First-principles data

| Crystal | Symmetry | System | Functional | Remark | Result | experiment |
|---|---|---|---|---|---|---|
| ordered W0.75Mo0.25O3 | P4/mmm, #123 | - | DFT-PBEsol | without LO-TO splitting | highest phonon wavenumber at q = 0 (without LO–TO splitting) 1020 cm⁻¹ | - |
| ordered MoSe1.5Te0.5 | P3m1, #156 | +1% biaxial strain in the (0001) plane | PBE0@PBE | - | theoretical VBM–CBM gap 1.6 eV | MoSe1.5Te0.5 (alloy, P63/mmc): optical gap 1.42 eV (1 layer, photoluminescence peak) |
| Cs2SnI6 | Fm-3m | +2% uniaxial strain along [111], other dimensions held | DFT-PBE | - | theoretical direct gap Eg,dir 0.314 eV | - |
| SnGa8GeO16 | P-1, #2 | -3% biaxial strain in the (010) plane, other dimensions held | DFT-PBEsol | doubtful | orientationally averaged effective hole mass (harmonic average) 2.905 m_0 | - |
| ZrPbO3 | Amm2, #38 | +1% biaxial strain in the (010) plane | DFT-PBEsol | - | cell length a 4.159 Å; cell parameter along the b axis 5.818 Å; c lattice constant 6.055 Å; density ρ 7.853 g/cm³; mean nearest-neighbour distance 2.101 Å; shortest O–X distance (X in the first shell) 2.016 Å | ZrPbO3 (Amm2): a = 4.134, b = 5.89, c = 5.897 Å (diffraction, on the paper's own axes); unstrained ZrPbO3 (Pbam): density 8.3 g/cm³ |
| SnGeBi4Se8 | - | two-dimensional structure, -1.2% biaxial strain in its plane | hybrid DFT (HSE06) | - | theoretical direct gap Eg,dir 0.613 eV | - |
| ZnSiN2 | P21/c | -0.5% biaxial strain in the (001) plane | DFT (LDA) | doubtful | orientationally averaged effective hole mass (harmonic average) 1.892 m_0 | - |
| GaB2N2Sb | Cm, #8 | - | DFT (r2SCAN) | - | DOS within ~0.2 eV of EF 0.229 states/eV per atom | - |